Within r²SCAN, VMnFe4Si2 [#166] is found to have a V/N of 11 Å³ per atom.
Within r²SCAN, CaBe2Ge2-type ThNi2P2 is found to have a V/N of 15 Å³ per atom.
When Ba3P6O6N8 (P-3) is measured, the volume is 13.03 Å³/atom (297 K, diffraction). Within r²SCAN, Ba3P6O6N8 [#147] is found to have a V/N of 13 Å³ per atom.
Within r²SCAN, Sc3GaN [#221] is found to have a V/N of 17 Å³ per atom.
Within r²SCAN, ZrFe4Al [#216] is found to have a V/N of 14 Å³ per atom.
Within HSE06, CaRuO4 [P-1] is found to have a V/N of 13 Å³ per atom.
Within r²SCAN, CrNbO4 (chromium orthoniobate) [#109] is found to have a V/N of 11 Å³ per atom.
Within r²SCAN, TlCrTe2 [P-3m1] is found to have a V/N of 29 Å³ per atom.